rev-vdW-DF2 gives L12 SnPt$_3$ ((001) in-plane biaxial strain of +1%) (remark: without LO-TO splitting) a highest phonon wavenumber at q = 0 (without LO–TO splitting) of 167 cm^-1.
DFT (LDA) gives BaCd2 (P6/mmm) (remark: without LO-TO splitting) a highest phonon wavenumber at q = 0 (without LO–TO splitting) of 130 cm^-1.
SevenNet-0 (machine-learned potential) predicts that Cu$_3$Mo (#59) (in the unit cell of MoNi$_3$) (remark: without LO-TO splitting) has a highest phonon wavenumber at q = 0 (without LO–TO splitting) of 293 cm^-1.
DFT-PBEsol predicts that hexacelsian (Al$_2$BaSi$_2$O$_8$) (#147) (remark: without LO-TO splitting) has a highest phonon wavenumber at q = 0 (without LO–TO splitting) of 1153 cm^-1.
DFT (r2SCAN) gives Al$_3$ZnSc$_2$ (#166) ((0001) in-plane biaxial strain of +1.5%) (remark: without LO-TO splitting) a highest phonon wavenumber at q = 0 (without LO–TO splitting) of 425 cm^-1.
DFT-PBEsol predicts that beta-Ge$_3$N$_4$ (#176) (remark: without LO-TO splitting) has a highest phonon wavenumber at q = 0 (without LO–TO splitting) of 890 cm^-1. In experiments on Ge3N4 (Fd-3m), the highest zone-centre phonon is 856 cm⁻¹ (powder, Raman spectroscopy).
DFT-PBEsol gives ZnCd$_3$Mg$_2$S$_6$ (#21) (remark: without LO-TO splitting) a highest phonon wavenumber at q = 0 (without LO–TO splitting) of 358 cm^-1.
MACE-MPA-0 (machine-learned potential) gives full-Heusler TiFe2Ge (Fm-3m) (remark: without LO-TO splitting) a highest phonon wavenumber at q = 0 (without LO–TO splitting) of 270 cm^-1.